Computed values

[GGA-PBEsol] HfTaSSe3, 2D form, +1.6% biaxial strain in its plane (remark: doubtful): work function φ = 5.0 eV
[r²SCAN] ordered In0.5Al0.25Ga0.25P0.75As0.25 [Pmm2], at 1 GPa (remark: without LO-TO splitting): highest optical phonon frequency at Γ = 402 cm⁻¹
[CHGNet 0.3.0+D3(BJ) (machine-learned potential)] ordered AlSe0.5S0.5 [P-6m2]: volume = 22 Å³ per atom
[GGA-PBE] Ti5MnSb2 [I4/mcm]: magnetization M = 0.1 μ_B/atom
[r2SCAN+D3(BJ)] La2GeBr2 [R-3m], on the lattice of La2GeI2 (remark: doubtful): mh* (harmonic average over directions) = 1.060 m₀
[SevenNet-0 (machine-learned potential)] BiRuTi2O6 [R3]: K0 = 127 GPa
[MACE-MPA-0 (machine-learned potential)] CuGaO2 [P4mm] (remark: doubtful: it includes the strain energy of another functional's geometry): E_form = -0.9 eV/atom
[DFT-LDA] 2H-WSe2 [P63/mmc]: volume = 19 Å³ per atom [measured: volume 20.15 Å³/atom (diffraction)]
[r2SCAN+rVV10] Pb4As2S5Te2 [R-3m], on the lattice of Pb4Sb2S5Te2: theoretical direct band gap = 0.480 eV
[GGA-PBEsol] ordered Ta0.5Nb0.5Co2 [P-6m2]: density of states within about 0.4 eV of the Fermi energy = 1.444 states/eV per atom, spin polarisation near the Fermi level = -2.92 %, largest on-site spin moment = 0.166 μ_B
[GGA-PBE] HfNbN2 [P-6m2]: density of states within about 0.2 eV of the Fermi energy = 0.348 states/eV per atom, Fermi-surface average of vF = 4.531 10⁵ m/s
[GGA-PBEsol] EuMnCoAs2 [I-4m2], +1.2% uniaxial strain along [110]: largest on-site spin moment = 6.666 μ_B, strain-induced change in total energy = 1.261 meV atom⁻¹, applied uniaxial stress (σ > 0 for tension) = 2.113 GPa
[GGA-PBEsol] Sb2RuAlO6 [C2/m], at 12 GPa (remark: doubtful): largest on-site spin moment = 0.381 μ_B
[r²SCAN] Zr2VWSe8, 2D form, on the lattice of Zr2VWS8 (remark: doubtful): largest on-site spin moment = 1.442 μ_B
[optB88-vdW] ordered Hf0.5Ti0.5VN2 [P2/m]: theoretical energy band gap = 0.0 eV
[GGA-PBE] Sr2ScTe3F [I4mm], at 3 GPa: lattice parameter along the a axis = 5.507 Å, c-axis lattice parameter = 14.46 Å, theoretical density = 4.712 g/cc, mean nearest-neighbour distance = 2.564 Å